{"formula": "D022 TaAl₃", "case": "uniaxial strain ε = -1% along [110]", "xc": "PBEsol", "cell length a [Å]": 3.812, "c [Å]": 8.518, "density [g/cm^3]": 7.029, "avg. NN distance rNN [Å]": 2.680, "minimum first-shell distance around Al [Å]": 2.680, "distance from Al to its farthest first-shell neighbor [Å]": 2.858, "experiment": "unstrained TaAl3 (tI8, I4/mmm): a = 3.84 Å; unstrained TaAl3 (I4/mmm): density 6.889 g/cm³ (X-ray)"}
{"formula": "yttrium lutetium scandium oxide (YLu₂ScO₆)", "sg": "#146", "case": "(112̄0)-plane biaxial strain: +0.5%", "xc": "r2SCAN", "calculated E_gap [eV]": 4.7}
{"formula": "ordered Na₀.₅Li₀.₅S", "sg": "#156", "case": "(0001)-plane biaxial strain: +0.5%", "xc": "PBE", "electron effective mass m* [mₑ]": 0.49}
{"formula": "tetragonal FeTe", "sg": "P4/nmm", "xc": "LDA", "remark": "doubtful: the cells may be in different spin or electronic states, so their differences needn't come from the stated change", "second-order elastic constant C44 [GPa]": 34.48}
{"formula": "In2AlGaO6", "sg": "R3", "xc": "r2SCAN0", "calculated E_gap [eV]": 5.0}
{"formula": "chromium phosphide (CrP)", "sg": "#194", "case": "NiAs-type before relaxation", "xc": "PET-OMat-S (machine-learned potential)", "volume [Å^3/atom]": 12, "experiment": "CrP (Pnma): volume 12.47 Å³/atom (diffraction)"}
{"formula": "cesium potassium indium iodide (Cs₂KInI₆)", "sg": "#225", "case": "(001)-plane biaxial strain: +2.4%", "xc": "PBEsol", "strain energy [meV/atom]": 4.408, "mean in-plane normal stress in the tension-positive convention [GPa]": 0.622}
{"formula": "Ba₂ScGaO₄F₂", "sg": "#139", "xc": "LDA", "cell length a [Å]": 5.636, "c [Å]": 8.219, "density [g/cm^3]": 6.249, "avg. NN distance rNN [Å]": 2.147}
{"formula": "Ni", "sg": "#225", "xc": "PBE", "total magnetic moment per atom [μB/atom]": 0.6, "experiment": "saturation moment per atom 0.6 μB (fcc)"}
{"formula": "thallium chloride (TlCl)", "sg": "#225", "xc": "PET-OMAD-S (machine-learned potential)", "volume [Å^3/atom]": 32, "experiment": "TlCl (Pm-3m): volume 29.68 Å³/atom (diffraction)"}
{"formula": "SiO₂", "sg": "#139", "case": "uniaxial strain ε = -3% along [100]", "xc": "PET-OMAD-S (machine-learned potential)", "volume [Å^3/atom]": 17, "experiment": "unstrained SiO2 (P3221): volume 12.56 Å³/atom (298 K, diffraction)"}
{"formula": "intermetallic AuAg", "sg": "#74", "xc": "PBE", "volume [Å^3/atom]": 18}
{"formula": "ordered Ge₀.₅Si₀.₅C", "sg": "#115", "case": "under biaxial strain of -2.25% in the (001) plane, other dimensions fixed", "xc": "HSE06@PBE", "calculated lowest direct band-gap energy E_dir [eV]": 2.744}
{"formula": "TiCoNi2Al2", "sg": "Amm2", "case": "at 4 GPa", "xc": "WC", "DOS near EF (about ±0.2 eV) [states/eV per atom]": 0.625}
{"formula": "intermetallic PdAuSn₈", "sg": "#21", "case": "uniaxial strain ε = -0.8% along [010]", "xc": "PBEsol", "remark": "doubtful", "DOS near EF (about ±0.2 eV) [states/eV per atom]": 0.414, "strain energy [meV/atom]": 0.166}
{"formula": "Ag₂Bi₂Se₃S", "sg": "#44", "case": "constrained to the Na₂Bi₂Se₃S lattice", "xc": "PBEsol", "remark": "doubtful: the gap is so narrow that the bands may be crossed or inverted", "calculated lowest direct band-gap energy E_dir [eV]": 0.118}
{"formula": "tantalum niobium vanadium nitride (Ta₃Nb₂VN₆)", "sg": "#6", "case": "(100)-plane biaxial strain: -3%", "xc": "PET-OMat-S (machine-learned potential)", "volume [Å^3/atom]": 10}
{"formula": "barium hafnium tin oxide (Ba₄HfSnO₈)", "sg": "#12", "xc": "SevenNet-0 (machine-learned potential)", "volume [Å^3/atom]": 17}
{"formula": "lanthanum yttrium aluminum oxide (LaYAl₂O₆)", "sg": "#121", "case": "uniaxial strain ε = -1.5% along [001]", "xc": "PBEsol", "strain energy [meV/atom]": 2.336, "uniaxial normal stress (compression negative) [GPa]": -4.775}
{"formula": "MgGeN2", "sg": "P3m1", "case": "-1% biaxial strain in the (0001) plane", "xc": "PBEsol", "remark": "doubtful: the gap is so narrow that the bands may be inverted", "electron effective mass m* [mₑ]": 0.13}
{"formula": "NiSi2", "sg": "Fm-3m", "case": "+1.2% biaxial strain in the (001) plane", "xc": "GFN1-xTB (tight binding)", "strain energy [meV/atom]": 0.064, "mean in-plane normal stress in the tension-positive convention [GPa]": 0.098}
{"formula": "intermetallic Re₂Ag", "sg": "#65", "xc": "r2SCAN", "DOS near EF (about ±0.2 eV) [states/eV per atom]": 0.828}
{"formula": "lithium cobalt fluoride (LiCoF₄)", "sg": "#14", "xc": "PBE", "remark": "not the ground state", "cell length a [Å]": 5.505, "lattice parameter b [Å]": 4.776, "c [Å]": 5.617, "density [g/cm^3]": 3.503, "avg. NN distance rNN [Å]": 1.924, "β angle of the conventional unit cell [deg]": 114.4, "experiment": "a = 5.447, c = 5.54 Å (Guinier X-ray powder diffraction, on the paper's own axes)"}
{"formula": "hexagonal CdTe", "xc": "PBEsol+D3(BJ)", "calculated lowest direct band-gap energy E_dir [eV]": 0.977, "experiment": "CdTe (P63mc): band gap 1.47 eV (film, UV-Vis absorption)"}